Zn2MgS2Te (#156) by GGA-PBEsol -> hole mass (harmonic mean over directions) 0.265 m_e, shear modulus (Hill average) 24.06 GPa, Young's modulus (Hill average) 63.58 GPa, elastic constant C11 99.25 GPa, elastic constant C12 42.86 GPa
cooperite (PtS), uniaxial strain ∥ [001]: -2.25%, transverse dimensions constant by GGA-PBEsol (remark: doubtful) -> hole mass (harmonic mean over directions) 0.300 m_e
cubic CdTe by GGA-PBE -> hole mass (harmonic mean over directions) 0.139 m_e [expt.: hole mass 0.72 mₑ (of the heavy hole)]
zinc blende InP (#216) by PW91 -> hole mass (harmonic mean over directions) 0.122 m_e [expt.: hole mass 0.6 m_e (298 K, density-of-states)]
diamond (C), (001) biaxial strain, ε = -0.8% by GGA-PBE -> hole mass (harmonic mean over directions) 0.342 m_e, energy relative to the unstrained cell 2.661 meV/atom, mean in-plane stress, positive in tension -9.410 GPa [expt.: unstrained C (diamond, Fd-3m): hole mass 1.1 m_e (300 K)]
zinc-blende SiGe (F-43m), +0.5% biaxial strain in the (001) plane by LDA -> hole mass (harmonic mean over directions) 0.163 m_e, energy relative to the unstrained cell 0.524 meV/atom, mean in-plane stress, positive in tension 0.808 GPa
zinc-blende ZnSe (F-43m) by PW91 -> hole mass (harmonic mean over directions) 0.218 m_e [expt.: hole mass 0.6 m_e (zincblende, 300 K)]
hexagonal ZnS, at 7.5 gigapascals by GGA-PBEsol -> hole mass (harmonic mean over directions) 0.442 m_e, shear modulus (Hill average) 31.96 GPa, Young's modulus (Hill average) 87.46 GPa, elastic constant C11 154.8 GPa, elastic constant C12 93.39 GPa [expt.: ZnS (P63mc) at ambient pressure: hole mass 0.49 m_e (in the basal plane, top), shear modulus 33.3 GPa (single crystal), Young's modulus 87.3 GPa (single crystal), C11 131.2 GPa, C12 59 GPa (single crystal, ultrasonic)]
2H-AlN, (0001) biaxial strain, ε = +1% by GGA-PBEsol -> hole mass (harmonic mean over directions) 0.641 m_e, shear modulus (Hill average) 117.8 GPa, Young's modulus (Hill average) 292.9 GPa, elastic constant C11 362.5 GPa, elastic constant C12 123.2 GPa [expt.: unstrained AlN (P63mc): shear modulus 130.8 GPa, Young's modulus 320 GPa (ceramic, hot isostatically pressed), C12 148.5 GPa (single crystal, ultrasonic pulse-echo); unstrained AlN (wurtzite, P63mc): C11 410 GPa (300 K)]
GaAlSb2 (P-4m2), +2.4% biaxial strain in the (001) plane by PBEsol+D3(BJ) (remark: doubtful: the gap is so narrow that the bands may be inverted) -> hole mass (harmonic mean over directions) 0.084 m_e
antifluorite Na2O, -1% [001] uniaxial strain by GGA-PBE (remark: doubtful) -> hole mass (harmonic mean over directions) 1.551 m_e
ordered ZnS0.5Te0.5 (#160) by WC (remark: doubtful: the gap is so narrow that the bands may be inverted) -> hole mass (harmonic mean over directions) 0.175 m_e